{"compound": "Rh2Ga", "space_group": "P-62m", "method": "GGA-PBE", "formation energy [eV per atom]": -0.26}
{"compound": "Li4YScSi3", "space_group": "Pm", "method": "GGA-PBE", "volume [Å³ per atom]": 16.9}
{"compound": "MnTcBr6", "space_group": "P-31m", "method": "r2SCAN+U", "remark": "the magnetic order is undecided", "magnetic moment [μB per atom]": 0.25}
{"compound": "Cs2NaGdF6", "space_group": "Fm-3m", "method": "GGA-PBE", "density [g/cm³]": 4.67, "energy above competing phases [meV/atom]": -14, "cohesive energy [eV/atom]": 4.61}
{"compound": "Li2Mn5Ga5", "space_group": "P-3m1", "method": "r²SCAN", "bulk modulus [GPa]": 64}
{"compound": "Li4CaEuSi2", "space_group": "R-3m", "method": "r2SCAN+rVV10", "volume [Å³ per atom]": 17.9}
{"compound": "HoPd2Sb", "space_group": "Fm-3m", "method": "r²SCAN", "formation energy [eV per atom]": -0.91}
{"compound": "HfZrBr4", "space_group": "P-6m2", "method": "r2SCAN+rVV10", "volume [Å³ per atom]": 24.4}
{"compound": "Ba2MnRu3As4", "space_group": "P4/nmm", "method": "r²SCAN", "density [g/cm³]": 7.05, "energy above competing phases [meV/atom]": 1, "cohesive energy [eV/atom]": 4.62, "states at Fermi level [per eV per atom]": 0.27}
{"compound": "CaPd2Si", "space_group": "R-3m", "method": "r²SCAN", "magnetic moment [μB per atom]": 0.00}
{"compound": "LiB6S3", "space_group": "R-3", "method": "GGA-PBE", "magnetic moment [μB per atom]": 0.00}
{"compound": "Ta3FeH8", "space_group": "Pm-3m", "method": "r²SCAN", "density [g/cm³]": 11.59, "energy above competing phases [meV/atom]": 85, "cohesive energy [eV/atom]": 3.98, "states at Fermi level [per eV per atom]": 0.28}
{"compound": "CaTiS2", "space_group": "R-3m", "method": "HSE", "theoretical least direct gap [eV]": 1.48}
{"compound": "LiMgBN2", "space_group": "I-4m2", "method": "r²SCAN", "electronic permittivity by r2SCAN": 2.99}
{"compound": "CaC2", "space_group": "I4/mmm", "method": "r2SCAN+rVV10", "magnetic moment [μB per atom]": 0.00}
{"compound": "TeOF2", "space_group": "Pca21", "method": "r2SCAN+D4", "volume [Å³ per atom]": 16.2, "lab value": "TeOF2 (P21): volume = 15.07 Å³/atom (diffraction)"}
{"compound": "AlMoO4", "space_group": "P-1", "method": "r²SCAN", "magnetic moment [μB per atom]": 0.00}
{"compound": "Sr2FeTiO6", "space_group": "C2/m", "method": "r²SCAN", "density [g/cm³]": 5.05, "energy above competing phases [meV/atom]": 41, "cohesive energy [eV/atom]": 5.83}
{"compound": "Cs3Al2F9", "space_group": "R3m", "method": "a fit to the RPA's screening (on r2SCAN's bands)", "inverse range of the screening [Å⁻¹]": 1.37}
{"compound": "CaAg2MnCl6", "space_group": "P2_1/m", "method": "r2SCAN+U", "formation energy [eV per atom]": -1.51}
{"compound": "Mn4Ni3Sb4", "space_group": "P-43m", "method": "r²SCAN", "volume [Å³ per atom]": 18.2}
{"compound": "LiCoVO4", "space_group": "Imma", "system": "element: Li", "method": "r²SCAN", "theoretical band gap with all the Li removed [eV]": 0.00}
{"compound": "K2Si3Cl14", "space_group": "Pm", "method": "r2SCAN+rVV10", "formation energy [eV per atom]": -1.62}
{"compound": "MnFe2As3", "space_group": "P6_3/mcm", "system": "double counting: fixed, kelvin: 600", "method": "PBEsol+DMFT at 600 K with a fixed double counting, paramagnetic", "paramagnet's gap by DMFT [eV]": 0.0, "paramagnet's largest lasting local moment along one axis by DMFT [μB]": 2.8, "largest instantaneous local moment along one axis by DMFT [μB]": 3.14}
{"compound": "cubic NaWO3", "method": "r²SCAN", "volume [Å³ per atom]": 11.7, "lab value": "volume = 11.41 Å³/atom (diffraction)"}
{"compound": "Na2CuAlP2", "space_group": "Ibam", "method": "r2SCAN+rVV10", "volume [Å³ per atom]": 17.7}
{"compound": "CsNa3O2", "space_group": "R-3m", "method": "rev-vdW-DF2", "magnetic moment [μB per atom]": 0.00}
{"compound": "Re2TcO8Cl2", "space_group": "P-1", "method": "r2SCAN+rVV10", "formation energy [eV per atom]": -1.53}
{"compound": "SrV2Sb2", "space_group": "I4/mmm", "method": "r²SCAN", "volume [Å³ per atom]": 25.1}
{"compound": "Mn2Fe3Al3", "space_group": "I4/mmm", "method": "r²SCAN", "theoretical band gap [eV]": 0.00}
{"compound": "ZrGeSb", "space_group": "P4/nmm", "method": "r²SCAN", "formation energy [eV per atom]": -0.65}
{"compound": "Cs4CdAs2", "space_group": "R-3m", "method": "r²SCAN", "formation energy [eV per atom]": -0.56}